DFT results

crystal & symmetry & case & theory & remark & calculated direct band gap [eV] & experiment \\
\hline
InAl2As2Sb & P3m1 & on the lattice of GaAl2As2Sb & DFT-PBEsol & - & 0.579 & - \\
Ca2F3Cl & R3m, no. 160 & at 2 GPa & PBE0@PBE & - & 8.327 & - \\
CaMgAsI & Pmm2, no. 25 & (001) plane strained biaxially by +1% & GW (G0W0@PBE) & - & 2.331 & - \\
ε-FeSi & P213, no. 198 & - & LAK & - & 0.576 & smallest direct gap = 0.08 eV (single crystal, 4.2 K, infrared reflectivity and THz spectroscopy) \\
PbSnSTe & R3m, no. 160 & - & GW (G0W0@PBE) & - & 0.496 & - \\
K4ZnAsP & R3m & - & revPBE & - & 1.101 & - \\
rutile TiO2 & P42/mnm & - & DFT-r2SCAN & - & 2.213 & smallest direct gap = 3.2 eV (rutile) \\
Ga2SeS & Pmn21, no. 31 & - & DFT-PBE & - & 1.534 & - \\
alpha-quartz SiO2 & P3221, no. 154 & - & HSEsol & - & 7.875 & SiO2 (P42/mnm): optical gap = 8.75 eV (single crystal, 290 K, optical absorption threshold) \\
Rb5Cl3Br2 & Immm & +1% biaxial strain in the (001) plane & DFT-PBE & - & 4.551 & - \\
Cd2HgSe3 & Imm2, no. 44 & - & B3PW91 & - & 0.942 & - \\
Ba2SrTi3O9 & P4/mmm, no. 123 & uniaxially strained by -1.5% along [100] & DFT-PBEsol & - & 1.936 & - \\
GaAl3N4 & Pm & +2.25% biaxial strain in the (001) plane & GW (G0W0@PBE) & - & 4.585 & Al0.75Ga0.25N (alloy, wurtzite, P63mc): band gap = 5.25 eV (film, 300 K, deep-UV photoluminescence) \\
Ga8PAs7 & Cm & +5.4% shear strain between [001] and [010] & DFT-PBE & - & 0.171 & - \\
Cs2CdPbBr6 & P4/mmm & +1.5% biaxial strain in the (100) plane & HSE06@PBE & - & 2.654 & - \\
CdHgZnSe3 & Imm2 & - & PBEsol+D3(BJ)+U & doubtful: the gap is so narrow that the bands may be crossed or inverted & 0.118 & - \\
Tl6SiGeF14 & Cmmm, no. 65 & +2.4% biaxial (100) strain at constant perpendicular cell length & DFT-PBEsol & - & 3.398 & - \\
RuAsSb & Pmn21 & - & DFT-r2SCAN & - & 0.584 & - \\
Cu2O & Pn-3m, no. 224 & - & GW (G0W0@PBEsol) & - & 1.333 & band gap = 2.1 eV (298 K) \\
Y4MgZnS8 & F-43m, no. 216 & +1.5% [111] uniaxial strain, lateral dimensions fixed & HSE06@PBE & - & 2.184 & - \\
InAlAsSb & P3m1, no. 156 & lattice parameters set to GaAlAsSb values & AM05 & - & 0.344 & - \\
HfSi4C5 & R3m, no. 160 & - & HSE06+D3(BJ)-ATM & - & 2.127 & - \\
SrTe2 & Pa-3, no. 205 & - & PBEsol0 & - & 3.199 & - \\
TiWO5 & C2, no. 5 & lattice parameters set to HfWO5 values & DFT-PBEsol & - & 1.916 & - \\